First-principles data

Within PBE+D3, the (10-10) surface of wurtzite GaN (P63mc) (5.6 Å film) is found to have an electron affinity of 3.70 eV. As measured, the (10-10) surface of GaN (P63mc) has an electron affinity of 4.06 eV ((10-10) face, scanning tunnelling spectroscopy in vacuum). Within PBE, an aluminum dopant on a silicon site (AlSi) in MnP-type nickel monosilicide (substituted fraction x = 1/16) is found to have a mean distance from the doped site to its 8 nearest neighbours of 2.495 Å and a change in volume per atom of 0.562 %. Within PBEsol, the (101) surface of Li2PdH4 (I4/mmm) (3.7 Å film) (remark: doubtful: it includes the strain energy of another functional's geometry) is found to have a surface energy of 0.29 J/m². Within r2SCAN, Ir3LaB2 (P6/mmm, No. 191) is found to have a lattice constant a of 5.555 Å, a lattice constant c of 3.118 Å, a density of 14.69 g/cm³, a mean distance to the nearest neighbour of 2.384 Å and a mean distance from La to its 20 nearest neighbours of 3.185 Å. Experiment gives it a = 5.543, c = 3.116 Å (CeCo3B2 type). Within PBE+D3(BJ), an ultrathin sheet of BiSbSeTe2 (P2/m, No. 10) (2L) is found to have a cleavage energy of 0.43 J/m². Within HSE06, an antimony dopant on a platinum site (SbPt) (site 1 of 3) in a sheet of Pt4SSe7 (substituted fraction x = 1/8) (remark: doubtful) is found to have an ionization potential of 5.00 eV. A (001) slab of CdZnNa4S4 (I222, No. 23) (film 10.9 angstroms in thickness) was studied in PBEsol, where its surface energy equals 0.32 J/m². Within HSE06, SnSSe (P3m1) is found to have a calculated widest gap near the Fermi level of 1.115 eV and a calculated gap between filled and empty levels of 1.115 eV. Measurements on SnSSe (alloy, P-3m1) find a band gap of 1.59 eV (nanostructure, diffuse reflectance).